DFT results

Compound & Symmetry & Case & Method & Remark & Result & expt. \\
\hline
LiBO2 & P21/c & - & PBEsol & - & formation energy -2.43 eV/atom & formation enthalpy = -246.7 kcal/mol, or -2.674 eV/atom (298 K) \\
Sn3S4Se2 & C2/m & 2D form, 1 monolayer & rVV10 & - & ionization potential 6.22 eV & - \\
iron(III) oxide (Fe2O3) & R-3c & (0001) surface, slab thickness = 6.6 Å & AM05 & - & work function 3.88 eV & work function = 4.5 eV (α, single crystal, (0001) face, ion-bombarded surface) \\
TaW2CN2 & Amm2 & (010) surface, slab thickness = 8.8 Å & PBE & - & mean distance to the nearest neighbour 2.136 Å; distance between the film's outermost nuclei 7.094 Å; shortest distance between two atoms 2.043 Å & - \\
BiSbSe3 & Pnma & (100) surface, slab thickness = 11.6 Å & PBE & - & computed smallest direct gap 1.079 eV & - \\
IGZO (InGaZnO4) & R3m & Li(Zn) defect, on 1 of 4 sublattice sites & RPBE & - & substitution energy 1.12 eV & - \\
InGa3Te4 (indium gallium telluride) & I-42m & - & PBEsol & doubtful: it includes the strain energy of another functional's geometry & energy of mixing from InTe and GaTe in the I4/mcm structure 24.68 meV/atom & - \\
rock-salt tin monoselenide & - & - & PBEsol & - & volume 26.3 Å³/atom & volume = 27.27 Å³/atom (diffraction) \\
Sn3GeSe8 & P-3m1 & 2D form, 1 monolayer & optB86b-vdW & - & ionization potential 6.00 eV & - \\
Rb4MoSe2S2 & Cmm2 & - & PBEsol & - & magnetic moment 0.22 μB/atom & - \\
Pb10ZnCdTe12 & C2/m & - & MACE-MPA-0 (machine-learned potential) & - & volume 33.8 Å³/atom & - \\
AlBAs2 & R3m & (11-20) surface, slab thickness = 9.2 Å & PBEsol & - & ionization potential 4.93 eV & - \\
CdCl2-type magnesium chloride & - & 2D form, 1 monolayer & r2SCAN+D4 & doubtful: it includes the strain energy of another functional's geometry & formation energy -2.18 eV/atom & - \\
YScIn2N4 & C2/m & - & HSE06 & - & computed smallest direct gap 3.067 eV & - \\
Cd2BiSbGa2S8 & C2 & - & r2SCAN+D3(BJ) & doubtful: it includes the strain energy of another functional's geometry & energy of mixing from CdBiGaS4 and CdSbGaS4 in the I-4 structure 0.330 meV/atom & - \\
CaMg2Sb2 (calcium magnesium antimonide) & P-3m1 & (0001) surface, slab thickness = 14.9 Å & PBEsol & - & surface energy 0.59 J/m2 & - \\